First-principles data

A sheet of Sb₂SeTe₂ (Pm) (1L) was studied in HSE06@PBE, where its calculated energy gap equals 1.05 eV. When bulk Sb2SeTe2 (R-3m) is measured, the band gap is 0.34 eV (296 K, optical transmission). CrFe4 (C2/m) was studied in PBE (remark: doubtful), where its calculated energy gap equals 0.00 eV. α-PbF2 (Pnma) was studied in HSE03, where its calculated widest gap in the density of states around EF equals 5.506 eV and its calculated E_LUMO − E_HOMO equals 5.506 eV. As measured, PbF2 (Fm-3m) has a band gap of 5.84 eV (298 K, reflectance). Within PBE, neutral antisite gold on the platinum sublattice (next to 12 Pt) in Pt₇Au (Fm-3m) (supercell of 32 atoms, under gold-rich conditions) (remark: doubtful: it includes the strain energy of another functional's geometry) is found to have a defect formation enthalpy ΔHf of 0.48 eV.